Simulation summary

At the RPBE level, the (31-2) surface of β-Ag2Te (space group P21/c) shows an ionization energy of 4.85 eV.
At the r2SCANh level, HgMg16Sr7P16 (space group Cm) shows a formation energy of -1.06 eV/atom.
At the r2SCAN level, a (331)-oriented surface of ScB12 (space group Fm-3m) shows a work function of 4.21 eV.
According to the study of adsorption in HSE06+D4 (starting from r2SCAN's structures), the (010) surface of AgCd2InS4 (space group Cm) has an adsorption energy of CO by HSE06+D4 of -0.45 eV.
According to r2SCAN, a (011)-oriented surface of MgCaSrP2 (space group Cmc2_1) (remark: may be polar) has a surface energy of 0.84 J/m2.
According to r2SCAN, Sn7Rh2Sr3 (space group Cmmm) has a net magnetic moment of 0.00 μB/atom.
At the r2SCAN level, Ta3AsTe3 (space group P6_3/m) shows a density of 9.94 g/cm³, an energy above competing phases of 28 meV/atom, a cohesive energy of 5.25 eV/atom and a states at Fermi level of 0.24 per eV per atom.
According to G₀W₀@r2SCAN (with r2SCAN's spin-orbit coupling added), Al2Zn5S8 (space group I-4m2) has a calculated least direct gap by G0W0 with spin-orbit coupling of 4.07 eV and a calculated excess of the least direct gap over the band gap by G0W0 with spin-orbit coupling of 0.00 eV.
According to HSEsol, NaTl7Sn8P8S32 (space group P1) has a calculated band gap with spin-orbit coupling of 2.11 eV, a density of 4.46 g/cm³ and an energy above competing phases of 6 meV/atom.
According to r2SCAN, Au2Pd3Ba (space group P6/mmm) has a net magnetic moment of 0.00 μB/atom.
At the r2SCAN+rVV10 level, a (001)-oriented surface of ordered HgSe0.5S0.5 (space group P-4m2) shows a surface energy of 0.28 J/m2.
At the r2SCAN level, Li6Be3(BO3)4 (space group P-1) shows a formation energy of -2.63 eV/atom.
At the r2SCAN+rVV10 level, Be7Cd24LiSe32 (space group P-43m) shows a density of 5.42 g/cm³, an energy above competing phases of 46 meV/atom, a cohesive energy of 3.03 eV/atom and a states at Fermi level of 0.25 per eV per atom.
At the DD-RSH-CAM with spin-orbit coupling level, triclinic TaBiO4 shows a calculated band gap of 4.50 eV. In experiments on it, the band gap is 2.77 eV (powder, UV-visible diffuse reflectance).
According to r2SCAN+rVV10, a (11-20)-oriented surface of AlCdSbSe (space group R3m) has a surface energy of 0.58 J/m2.
According to r2SCAN, TiMgHo2O6 (space group P2_1/c) has a shear modulus of 100 GPa and a Young's modulus of 253 GPa.
According to r2SCAN+rVV10, Al5Sb3Te3 (space group P222_1) has a shear modulus of 26 GPa and a Young's modulus of 64 GPa.
According to band alignment in G0W0 (on r2SCAN's bands), a (010)-oriented surface of PrCN2F (space group Cmcm) (remark: about 1.6 eV less on a face of like energy; 4f levels left out) has an ionisation energy by G0W0 at the most stable face of 7.87 eV and an electron affinity by G0W0 at the most stable face of 2.73 eV.
According to r2SCAN, with a core hole, antiperovskite Mn3ZnN (space group Pm-3m) (element: N) has a mean N 1s binding energy with a core hole of 397.76 eV and a range of the N 1s binding energies over the sites of 0.00 eV.
At the the study of a defect in HSE06 (with r2SCAN's lattice and size correction) level, an arsenic atom occupying a zirconium lattice site in ordered Hf0.75Zr0.25O2 (space group P1) shows a defect's donor level by HSE06, below the conduction-band bottom of 3.32 eV, a defect's acceptor level by HSE06, above the valence-band top of 2.49 eV and a defect's deepest level by HSE06, from the nearer band edge of 2.49 eV.
According to r2SCAN+rVV10, ZnCu2SiSe2S2 (space group C2) has a formation energy of -0.57 eV/atom.
According to r2SCAN+rVV10, ScZrN2 (space group R-3m) has a volume of 11.6 Å³/atom.
At the r2SCAN level, Ti8Si (space group C2/m) (no spin) shows a formation energy of -0.13 eV/atom.
According to r2SCAN+rVV10, Bi4ZnPr2 (space group P-4m2) has a bulk modulus of 59 GPa.